Simulation summary

With r2SCAN, we obtain for Pt₅Sn intermetallic [C2/m] (without spin polarization) a volume of 16.0 Å3/atom.
With r2SCAN+rVV10, we obtain for the barium strontium bismuth nitride Ba₃Sr₃Bi₂N₂ [P6₃/mmc] a volume of 30.7 Å3/atom.
Calculations on the yttrium phosphide Y₆P₅ [C2/m] with r2SCAN+rVV10 yield a volume of 24.3 Å3/atom.
Calculations on the barium calcium titanium oxide BaCa₃Ti₄O₁₂ [I4mm] with r2SCANh yield a volume of 12.1 Å3/atom.
Calculations on Dy2O2(SO4) [C2/c] with r2SCAN+rVV10 yield a volume of 11.6 Å3/atom.
Calculations on the calcium zinc selenide CaZnSe₂ [Pmn2₁] with r2SCAN+rVV10 yield a volume of 23.7 Å3/atom.
Calculations on BiIn4Te3 [Pm-3m] with r2SCAN+rVV10 yield a volume of 29.7 Å3/atom.
With r2SCAN, we obtain for the hafnium carbide Hf₆C [P3̄m1] a volume of 19.8 Å3/atom.
With r2SCAN+rVV10, we obtain for cobalt titanate (CoTiO₃) [R3̄] a volume of 10.1 Å3/atom. When CoTiO3 (R-3) is measured, the volume is 10.27 Å³/atom (diffraction).
Calculations on the magnesium hafnium nitride MgHf₃N₄ [C2/m] with r2SCAN yield a volume of 11.3 Å3/atom.
Calculations on Mg5NbRh6 [Cmmm] with r2SCAN yield a volume of 14.9 Å3/atom.
With r2SCAN, we obtain for Ho11Ni4Al9 [Cmmm] a volume of 20.9 Å3/atom.
Calculations on hcp hafnium with r2SCAN yield a volume of 22.4 Å3/atom. When it is measured, the volume is 22.38 Å³/atom (diffraction).
Calculations on Nb₃MoSe₂S₆ [Imm2] with rev-vdW-DF2 yield a volume of 19.3 Å3/atom.
Calculations on MgCrP2O7 [C2] with r2SCAN+U yield a volume of 11.0 Å3/atom.
With r2SCAN, we obtain for the tantalum vanadium oxide Ta₉VO₂₅ [I4̄] a volume of 13.5 Å3/atom.